Computed values

Ca6HfO8 (space group Fm-3m) was studied in DFT-r2SCAN, where its proportion of the positive part of the thermal expansion coefficient α at 300 K cancelled by phonons with Grüneisen parameter γ < 0, from the r2SCAN functional equals 0.00 % and its αV/3 at 300 K (r2SCAN, full QHA) equals 11.6 ppm/°C. BeGaBO4 (space group I-4) was studied in DFT-r2SCAN, where its proportion of the positive part of the thermal expansion coefficient α at 300 K cancelled by phonons with Grüneisen parameter γ < 0, from the r2SCAN functional equals 3 % and its αV/3 at 300 K (r2SCAN, full QHA) equals 3.8 ppm/°C. Ti5B6 (space group Cmmm) was studied in DFT-r2SCAN, where its proportion of the positive part of the thermal expansion coefficient α at 300 K cancelled by phonons with Grüneisen parameter γ < 0, from the r2SCAN functional equals 0.00 % and its αV/3 at 300 K (r2SCAN, full QHA) equals 5.9 ppm/°C. Within DFT-r2SCAN, LaPd3Se4 (space group Pm-3n) is found to have a proportion of the positive part of the thermal expansion coefficient α at 300 K cancelled by phonons with Grüneisen parameter γ < 0, from the r2SCAN functional of 7 % and an αV/3 at 300 K (r2SCAN, full QHA) of 8.8 ppm/°C. Y3RuO6 (space group R-3) was studied in DFT-r2SCAN, where its proportion of the positive part of the thermal expansion coefficient α at 300 K cancelled by phonons with Grüneisen parameter γ < 0, from the r2SCAN functional equals 0.00 % and its αV/3 at 300 K (r2SCAN, full QHA) equals 9.1 ppm/°C. Within DFT-r2SCAN, Be2SiO4 (space group I-42d) is found to have a proportion of the positive part of the thermal expansion coefficient α at 300 K cancelled by phonons with Grüneisen parameter γ < 0, from the r2SCAN functional of 1 % and an αV/3 at 300 K (r2SCAN, full QHA) of 3.9 ppm/°C. When Be2SiO4 (phenacite, R-3) is measured, the linear thermal expansion coefficient is 6.4 10⁻⁶/K. Within DFT-r2SCAN, distorted-rutile NbO2 (space group I41/a) is found to have a proportion of the positive part of the thermal expansion coefficient α at 300 K cancelled by phonons with Grüneisen parameter γ < 0, from the r2SCAN functional of 30 % and an αV/3 at 300 K (r2SCAN, full QHA) of 2.3 ppm/°C. Bi4As2Se3 (space group P-3m1) was studied in r2SCAN+rVV10, where its proportion of the positive part of the thermal expansion coefficient α at 300 K cancelled by phonons with Grüneisen parameter γ < 0, from the r2SCAN functional equals 0.00 % and its Young's modulus times the square of the dispersion-corrected r2SCAN mean linear thermal expansion coefficient at 300 K equals 19.1 J/(m³ K²). Within DFT-r2SCAN, ringwoodite (Mg2SiO4) is found to have a proportion of the positive part of the thermal expansion coefficient α at 300 K cancelled by phonons with Grüneisen parameter γ < 0, from the r2SCAN functional of 0.00 % and an αV/3 at 300 K (r2SCAN, full QHA) of 6.8 ppm/°C. When Mg2SiO4 (Fd-3m) is measured, the linear thermal expansion coefficient is 10.2 10⁻⁶/K (293 to 973 K, X-ray powder diffraction).